First-principles data

We ran revTPSS on an ultrathin sheet of ordered W0.5Mo0.5O3 (biaxially strained in plane by -0.75%) and found that its computed smallest valence-to-conduction band gap at the same k-point is 2.087 eV. When wurtzite GaN (P63mc) (+1.8% shear strain between [0001] and [11-20]) is calculated with HSE06@PBE, the computed smallest valence-to-conduction band gap at the same k-point is 2.883 eV. In experiments on unstrained GaN (2H, P63mc), the band gap is 3.39 eV (direct). We ran GW (G₀W₀@PBE) on lithium hydroxide (P4/nmm) (-2.4% uniaxial strain parallel to [110]) and found that its computed smallest valence-to-conduction band gap at the same k-point is 7.475 eV. When Li2InPb (Fm-3m) is calculated with GGA-PBEsol, the cell volume per atom is 20.1 Å3/atom. We ran GGA-PBE on ordered In0.2Ga0.4Al0.4Sb (R3m) (ε_biax = +1% in the (0001) plane) and found that its E_strained − E_unstrained is 1.821 meV atom⁻¹ and its mean in-plane stress (negative in compression) is 0.947 GPa. We ran GGA-PBE on ramsdellite MnO2 (Pnma) and found that its cell volume per atom is 10.2 Å3/atom. Experimentally, it has a volume of 9.87 Å³/atom (diffraction). We ran GGA-PBE on RuIrAgCu (P3m1) and found that its density of electronic states g(E) within roughly 0.2 eV on either side of the Fermi level is 0.807 states/eV per atom, its ⟨vF⟩ is 4.494 10⁵ m/s, its direction-averaged Drude plasma frequency is 6.022 eV, its intraband plasma energy for polarisation parallel to the basal plane is 6.548 eV, its bare c-axis plasma frequency ωp,c is 4.798 eV and its bulk resistivity × MFP, directional mean is 7.452 10⁻¹⁶ Ω m². We ran MACE-MPA-0 (machine-learned potential) on Sb4PO4I (C2/m) and found that its lowest optical phonon frequency at Γ (imaginary shown as negative) is -62.93 cm⁻¹. We ran r2SCAN+rVV10 on chromium diselenide (P63/mmc) (ε_biax = -1% in the (0001) plane) and found that its lowest optical phonon frequency at Γ (imaginary shown as negative) is 25.21 cm⁻¹. We ran GGA-PBEsol on Li2FeNiO4 (I-4m2) (ε_biax = -1.6% in the (110) plane) and found that its unit-cell edge length a is 3.993 Å, its lattice parameter c is 7.992 Å, its D_calc is 5.017 g/cc, its mean nearest-neighbour distance is 1.906 Å, its shortest Li–X distance (X in the first shell) is 1.999 Å and its longest Li–neighbour distance in the first coordination sphere is 2.140 Å. We ran GGA-PBE on PdRu (P4/mmm) (in the unit cell of NiRu) and found that its single-crystal elastic constant C13 is 415.2 GPa, its single-crystal elastic constant C33 is 653.0 GPa, its single-crystal elastic constant C44 is 288.7 GPa, its ν (Hill average) is 0.321, its speed of sound (longitudinal, polycrystalline) is 7.410 km s⁻¹ and its isotropic aggregate VS is 3.807 km s⁻¹. We ran PW91 on barium iron molybdate (P4/mmm) and found that its computed energy gap is 0.00 eV. We ran LDA on CrMn2GaN (Pmm2) and found that its density of electronic states g(E) within roughly 0.4 eV on either side of the Fermi level is 0.995 states/eV per atom, its near-EF spin polarization is 2.79 % and its maximum atom-resolved spin moment is 0.961 μ_B. We ran SevenNet-l3i5 (machine-learned potential) on a sheet of TiSnS2Se2 (+1.5% biaxial strain in its plane) and found that its E_strained − E_unstrained is 3.714 meV atom⁻¹ and its mean in-plane 2D stress (positive = tensile) is 0.984 N/m. We ran GGA-PBEsol on Ni2AsSb (P-6m2) (at 8 GPa) and found that its density of electronic states g(E) within roughly 0.2 eV on either side of the Fermi level is 0.461 states/eV per atom and its ⟨vF⟩ is 6.246 10⁵ m/s. We ran MACE-MPA-0 (machine-learned potential) on TiSnAs2S2 (Imm2) (remark: without LO-TO splitting) and found that its highest optical phonon frequency at Γ is 289 cm⁻¹.